Task: estimate the DFT (PBE) result for FeCoZnSi in F-43m (under 3 GPa pressure).
Answer: volume per atom 12 Å³/atom

Task: estimate the DFT (PBEsol) result for AuIn3 in C2/m.
Answer: volume per atom 24 Å³/atom

Q: What does DFT (PBE) give for Cs4HFBr2 in Cmmm (-3.6% (010) biaxial strain)?
A: The volume per atom is 37 Å³/atom.

Task: estimate the r2SCAN+rVV10 result for AgAl3 in Pm-3m.
Answer: volume per atom 16 Å³/atom

Task: estimate the DFT (PBE) result for Ho2Co3GaSn4 in Cmc21.
Answer: volume per atom 19 Å³/atom

Task: estimate the DFT (PBE) result for FeCoPtNi in Pmmm (under 4.5 GPa pressure).
Answer: volume per atom 12 Å³/atom

Task: estimate the DFT-LDA result for Ge5Si9 in R3m.
Answer: volume per atom 21 Å³/atom

Q: What does DFT (PBE) give for Ni3CdGe4Se8 in Pm?
A: The volume per atom is 24 Å³/atom.

Task: estimate the DFT-LDA result for NbReS2Se2 in P3m1.
Answer: volume per atom 18 Å³/atom

Q: What does DFT (PBE) give for RhAl3 in Pm-3m?
A: The volume per atom is 15 Å³/atom.

Q: What does r2SCAN meta-GGA give for K3VO4 in I-42m?
A: The volume per atom is 20 Å³/atom.
Experimentally, it has a volume of 17.82 Å³/atom (diffraction).

Q: What does SevenNet-0 (machine-learned potential) give for ScNbO4 in P-4m2?
A: The volume per atom is 11 Å³/atom.

Task: estimate the DFT (PBEsol) result for LiZnPS4 in I-4.
Answer: volume per atom 21 Å³/atom
When it is measured, the volume is 20.96 Å³/atom (diffraction).

Task: estimate the PET-MAD-S 1.6+D3(BJ) (machine-learned potential) result for LuAgNF in R3m.
Answer: volume per atom 15 Å³/atom

Task: estimate the SevenNet-0 (machine-learned potential) result for ScHF2 in P4/mmm.
Answer: volume per atom 17 Å³/atom

Task: estimate the MACE-MPA-0 (machine-learned potential) result for Fe2PtPd in Pmmm.
Answer: volume per atom 14 Å³/atom

Task: estimate the DFT (PBE) result for V2Fe12Ni9B6 in Fm-3m.
Answer: volume per atom 10 Å³/atom

Task: estimate the PET-MAD-S 1.6 (machine-learned potential) result for Ge5STe4 in I4/mmm (at 1.5 GPa).
Answer: volume per atom 25 Å³/atom

Q: What does DFT (PBE) give for K2NaScF6 in P4/mmm (P4/mmm order with 67% unlike pairs)?
A: The volume per atom is 16 Å³/atom.
Measurements on K2NaScF6 (Fm-3m) find a volume of 15.20 Å³/atom (diffraction).

Task: estimate the SevenNet-0 (machine-learned potential) result for MnCo3 in R-3m (-1.5% biaxial strain in the (0001) plane).
Answer: volume per atom 10 Å³/atom

Task: estimate the PBE+U result for SrCa2V2O8 in R-3m.
Answer: volume per atom 14 Å³/atom

Q: What does BLYP give for A15 V3Si in Pm-3n?
A: The volume per atom is 13 Å³/atom.
When V3Si (Pm-3n) is measured, the volume is 13.15 Å³/atom (diffraction).

Q: What does MACE-MPA-0 (machine-learned potential) give for La3TiO6 in Pm?
A: The volume per atom is 15 Å³/atom.

Q: What does GFN1-xTB (tight binding) give for InGa2As3 in I-4m2 (-0.8% (001) biaxial strain)?
A: The volume per atom is 24 Å³/atom.